Simulation summary

At the rVV10 level, a sheet of Hf2ZrNbS8 in Pm (2 layers) shows a workfunction of 5.60 eV. According to PBEsol, Mn16SiGe in C2/m has a near-Fermi-level density of states (DOS, window half-width ≈ 0.4 eV) of 1.244 states/eV per atom, a G_H of 107.1 GPa, a Young's modulus E in the Hill approximation of 285.2 GPa, a highest phonon frequency at q = 0 for the cell used in the calculation of 354.8 cm⁻¹, an energy relative to the composition-weighted average of Mn8Si and Mn8Ge in their I4/mmm forms of 0.952 meV atom⁻¹ and a polycrystalline Poisson's ratio ν (Hill average) of 0.331. At the HSE06+D3 level, a sheet of ordered W0.5Mo0.5SSe in #10 (1 monolayer) (remark: doubtful) shows an electron affinity (EA) of 4.10 eV. According to MS-B86bl, Cs8AgAuBr6 in Immm (remark: doubtful) has a direction-averaged hole mass m_h (harmonic mean) of 2.913 m₀. At the r²SCAN+rVV10 level, CaNiSi2 (calcium nickel silicide) in #194 shows a formation energy per atom of -0.61 eV/atom. According to PBEsol, Fe substituting for Ni in LaRh2NiB in P2/m (1 in 6) has a substitution energy E_sub of 0.82 eV. At the HSE06 level, a neutral missing Se atom (v_Se) (site 1 of 3) in ordered GeS0.25Se0.75 in #11 (32 atoms/cell) shows a calculated widest gap in the density of states around E_F of 0.943 eV and a calculated energy separation between the highest filled and lowest empty states of 0.943 eV. When GeS0.25Se0.75 (alloy, Pnma) is measured, the band gap is 1.27 eV (nanostructure, diffuse reflectance). According to PBEsol, a neutral K interstitial (K_i) in Br6KNaTe in #149 (27 atoms/cell) (remark: doubtful) has a total magnetic moment per cell of 0.259 Bohr magnetons and a max. atomic spin moment m_s of 0.033 Bohr magnetons.